PBE run on SnZr₂Ba₃O₉ in P3̄m1, #164 finished: conduction-band effective mass = 0.85 m0
LDA run on rubidium hexafluorostannate(IV) in P3̄, #147, +1.8% shear strain between [0001] and [1-100] finished: conduction-band effective mass = 0.61 m0
PBE run on CdBaPF in P4/nmm, #129 finished: conduction-band effective mass = 0.27 m0
PW91 run on SnZn₂SiO₆ in R3, #146, -1.2% biaxial strain in the (0001) plane finished: conduction-band effective mass = 0.27 m0
PBEsol run on Sr2ZrPbO6 in P4/m, on the lattice of Sr2ZrSnO6 finished: conduction-band effective mass = 0.34 m0
PBEsol run on ScTlSSe in R3m, #160 finished: conduction-band effective mass = 1.08 m0
PBE run on CdZnBe₂O₄ in Pm, #6, -0.5% uniaxial strain along [100] finished: conduction-band effective mass = 0.32 m0
PBEsol+D3 run on Al₂GaN₃ in P3m1, #156, +1.5% shear strain between [11-20] and [1-100] (remark: doubtful) finished: conduction-band effective mass = 0.37 m0
r2SCAN run on zinc-blende CdTe in F-43m finished: conduction-band effective mass = 0.09 m0; vs observed: electron mass 0.096 m_e
r2SCAN run on Al3As2Sb in Imm2 finished: conduction-band effective mass = 0.33 m0
r2SCAN run on ZnCdTe₂ in P3m1, #156, -1% uniaxial strain along [11-20] finished: conduction-band effective mass = 0.10 m0
GFN1-xTB (tight binding) run on willemite-II trisilicon tetranitride in I4̄3d, #220, +1.12% shear strain between [001] and [110] (remark: doubtful) finished: conduction-band effective mass = 0.77 m0; vs observed: Si3N4 (amorphous): electron mass 0.5 m_e (film, approximate value)
LDA run on GeS, sheet, on the lattice of GeSe finished: conduction-band effective mass = 0.28 m0
r2SCAN run on InNaTe₂ in I4/mcm, #140, at 2 GPa finished: conduction-band effective mass = 0.23 m0
GLLB-SC run on PtZr₃S₈ in R3̄m, #166 finished: conduction-band effective mass = 0.44 m0
r2SCAN+D4 run on wurtzite AlN in P63mc finished: conduction-band effective mass = 0.31 m0